[r2SCAN+rVV10] Bi2O2(SO4) (space group C2/c): volume = 12.9 Å³ per atom
[r2SCAN] intermetallic DyPtIn (space group P6̄2m): volume = 21.5 Å³ per atom [lab value: volume = 21.29 Å³/atom (diffraction)]
[r2SCAN] intermetallic Pt₅Au₃Al (space group C2/m): volume = 15.8 Å³ per atom
[r2SCAN] lanthanum cobalt germanide (LaCoGe) (space group P4/nmm), no spin: volume = 20.6 Å³ per atom [lab value: LaCoGe (P4/nmm): volume = 20.60 Å³/atom (diffraction)]
[r2SCAN] intermetallic MgNiCu (space group Imma): volume = 13.4 Å³ per atom
[r2SCAN+rVV10] Mg2GeTe4 (space group Fd-3m): volume = 29.6 Å³ per atom
[r2SCAN] barium hafnium nitride (Ba₂Hf₆N₉) (space group P3̄1m): volume = 14.7 Å³ per atom
[r2SCAN+U+rVV10] tungsten oxide (WO₃) (space group P2₁/c): volume = 12.7 Å³ per atom [lab value: WO3 (P4/nmm): volume = 13.83 Å³/atom (diffraction)]
[HSE06] ZnO (space group F-43m): volume = 11.9 Å³ per atom [lab value: ZnO (P63mc): volume = 11.80 Å³/atom (diffraction)]
[r2SCAN] scandium hafnium antimonide (Sc₂Hf₃Sb₃) (space group Cmcm): volume = 21.8 Å³ per atom
[r2SCAN+rVV10] Zn₂AsCl (space group P4₁2₁2): volume = 24.9 Å³ per atom
[r2SCAN+rVV10] sodium vanadium selenide (Na₃VSe₄) (space group I4̄2d): volume = 24.7 Å³ per atom